Computed values

Ir2O8TaV [Immm, no. 71] (biaxially strained by +1% in the (001) plane) was studied in DFT (PBEsol) (remark: without LO-TO splitting), where its maximum zone-center phonon frequency (no LO-TO splitting) equals 783 cm-1.

Within optB88-vdW, F2INbO4 [P1, no. 1] is found to have an ω_max(Γ) of the simulation cell of 835.4 cm-1.

silica [C2221, no. 20] was studied in DFT (PBEsol), where its volume per atom equals 15.3 Å3/atom. Experimentally, it has a volume of 15.08 Å³/atom (diffraction).

Within DFT (PBEsol), CoF6Ga [R-3, no. 148] is found to have a C33 of 118.2 GPa, a C44 of 57.05 GPa, a maximum local spin moment of 3.090 Bohr magnetons, a Poisson's ratio (Voigt–Reuss–Hill average) of 0.089, a speed of sound (longitudinal, polycrystalline) of 4.540 km/s and a transverse sound velocity vt of the polycrystalline aggregate of 3.050 km/s.